DFT results

Experiment gives AgI (hexagonal, P63mc) a formation enthalpy of -14.9 kcal/mol. r2SCAN gives rocksalt AgI a formation energy per atom of -0.4 eV/atom.
PBEsol gives Sr2PdSe3 [Immm] a formation energy per atom of -1.4 eV/atom.
PBEsol+D3 predicts that Hg1 Mg2 S1 Se2 [#119] has a formation energy per atom of -1.0 eV/atom.
PET-OMAD-S (machine-learned potential) gives C2 Si1 Ta1 [#160] a formation energy per atom of 0.1 eV/atom.
When CaMg2 (P63/mmc) is measured, the formation enthalpy is -39.3 kJ/mol. PBE gives CaMg2 intermetallic [#191] a formation energy per atom of 0.0 eV/atom.
Measurements on TiB2 (P6/mmm) find a formation enthalpy of -328.5 kJ/mol (298 K, solute-solvent drop calorimetry). r2SCAN predicts that AlB2-type TiB2 has a formation energy per atom of -1.1 eV/atom.
Experiment gives PdCu (Pm-3m) a formation enthalpy of -25.3 kJ/mol. r2SCAN gives CsCl-type PdCu a formation energy per atom of -0.1 eV/atom.
r2SCAN+SOC gives ReGa2 intermetallic [#194] (remark: doubtful: it includes the strain energy of another functional's geometry) a formation energy per atom of 0.3 eV/atom.
PBEsol predicts that TiNbGe [P3m1] has a formation energy per atom of -0.1 eV/atom.
r2SCAN gives L21 VFe2Ga (remark: doubtful: it includes the strain energy of another functional's geometry) a formation energy per atom of -0.1 eV/atom.
PBEsol gives ordered ScAs0.25P0.75 [#221] a formation energy per atom of -1.5 eV/atom.
PBEsol gives HfNiSi [F-43m] a formation energy per atom of -0.9 eV/atom.
PBEsol gives hafnium vanadium titanium nitride (Hf2VTiN4) [#139] (remark: not the ground state) a formation energy per atom of -1.6 eV/atom.
Experiment gives TiB (Pnma) a formation enthalpy of -0.83044 eV/atom (298 K). PBEsol gives FeB-type TiB a formation energy per atom of -0.9 eV/atom.
SevenNet-0 (machine-learned potential) predicts that C1 Mo2 N2 Ti1 [#187] has a formation energy per atom of -0.6 eV/atom.
PET-OMAD-S (machine-learned potential) gives CdHgSSe [P3m1] a formation energy per atom of -0.4 eV/atom.
PW91 gives AgSn2 [Fm-3m] a formation energy per atom of 0.0 eV/atom.
PET-MAD-S 1.6 (machine-learned potential) gives Ba1 Ge1 H1 Sc1 [#187] a formation energy per atom of -0.7 eV/atom.
PBEsol predicts that RhCuAl2 [Fm-3m] has a formation energy per atom of -0.6 eV/atom.
SevenNet-0+D3(BJ) (machine-learned potential) predicts that CdCSe3 [R-3c] has a formation energy per atom of 0.2 eV/atom.
As measured, MoB2 (P6/mmm) has a formation enthalpy of -96.2 kJ/mol (hexagonal, 298 K). rSCAN predicts that α-MoB2 [P6/mmm] (remark: doubtful: it includes the strain energy of another functional's geometry) has a formation energy per atom of -0.3 eV/atom.
MACE-MPA-0+D3(BJ) (machine-learned potential) predicts that GaBAs2 [R3m] has a formation energy per atom of 0.1 eV/atom.
Experimentally, CuZn (Pm-3m) has a formation enthalpy of -23.9 kJ/mol. WC predicts that β-brass (CuZn) [Pm-3m] has a formation energy per atom of -0.1 eV/atom.
PET-MAD-S 1.6 (machine-learned potential) gives In3W intermetallic [#225] a formation energy per atom of 0.9 eV/atom.
r2SCAN gives cesium nitride (CsN2) [#139] a formation energy per atom of -0.2 eV/atom.
r2SCAN predicts that tantalum zirconium niobium nitride (TaZr2NbN4) [#187] has a formation energy per atom of -1.6 eV/atom.
LDA predicts that BaSr3N2Br2 [Pm] (remark: doubtful: it includes the strain energy of another functional's geometry) has a formation energy per atom of -1.6 eV/atom.
PET-MAD-S 1.6 (machine-learned potential) gives NbRuPtCu intermetallic [#99] a formation energy per atom of -0.4 eV/atom.
WC predicts that Cu3InGa2O6 [C2/m] has a formation energy per atom of -1.3 eV/atom.
PBE gives ordered Mo0.5W0.5N [#187] a formation energy per atom of -0.2 eV/atom.
PBEsol predicts that tungsten vanadium carbide (WVC2) [#187] has a formation energy per atom of -0.2 eV/atom.
Experiment gives La2Al2O6 (R-3c) a formation enthalpy of -3588 kJ/mol (298 K). PBEsol gives lanthanum aluminum oxide (LaAlO3) [#187] a formation energy per atom of -2.7 eV/atom.